Simulation summary

Calculations on rhombohedral LiCuHfBr6 [R3] with optB88-vdW yield an energy of formation of -1.5 eV per atom.
With r²SCAN, we obtain for chalcopyrite copper indium disulfide [I-42d] (remark: doubtful: it includes the strain energy of another functional's geometry) an energy of formation of -0.6 eV per atom. Experiment gives CuInS2 (I-42d) a formation enthalpy of -221.7 kJ/mol.
Calculations on AgGaP2Se4S2 [C2] with rVV10 yield an energy of formation of -0.2 eV per atom.
Calculations on tetragonal Cd3Ir2Ag [P4/mmm] with DFT-LDA yield an energy of formation of 0.1 eV per atom.